DFT results

Li1 Se2 Y1 in P3m1 / r2SCAN+rVV10 / computed bandgap 0.6 eV
ThCr2Si2-type SrCo2Si2 in I4/mmm / DFT (PBEsol) / density ρ 5.46 g/cm³ / DOS at the Fermi level 0.38 per eV per atom
L21 ErAg2In / PBEsol, at 300 K with vibrations / vibrationally corrected PBEsol equilibrium volume at 300 K 20.23 Å3/atom; vs observed: volume = 20.37 Å³/atom (diffraction)
NiCr2S4 in C2/m / r2SCAN+rVV10, averaged at 300 K / ⟨mh*⟩ 1.26 m₀
Ga1 Ru1 Y4 in P21/m / DFT (r2SCAN) / charge-current spin polarization Pj (majority spin positive) 0.0 % / smallest unscreened plasma frequency for any polarisation direction 1.50 eV / largest plasma energy ħω_p along any direction 2.41 eV / ρλ 31.4 10⁻¹⁶ Ω m² / minimum ρλ over the transport axes 22.3 10⁻¹⁶ Ω m² / resistivity times electron mean free path along the axis where the product is largest 53.2 10⁻¹⁶ Ω m²
Cl1 F5 H4 in P1 / r2SCAN+D4 / V/N 12 Å3/atom
KNbWO6 in Pnma / r2SCAN, of the electrons alone, at long wavelengths / refraction index 2.128 / birefringence 0.128
Ag1 Li1 Mg1 Te2 in Pmc21 / r2SCAN+rVV10 / formation energy per atom -0.7 eV/atom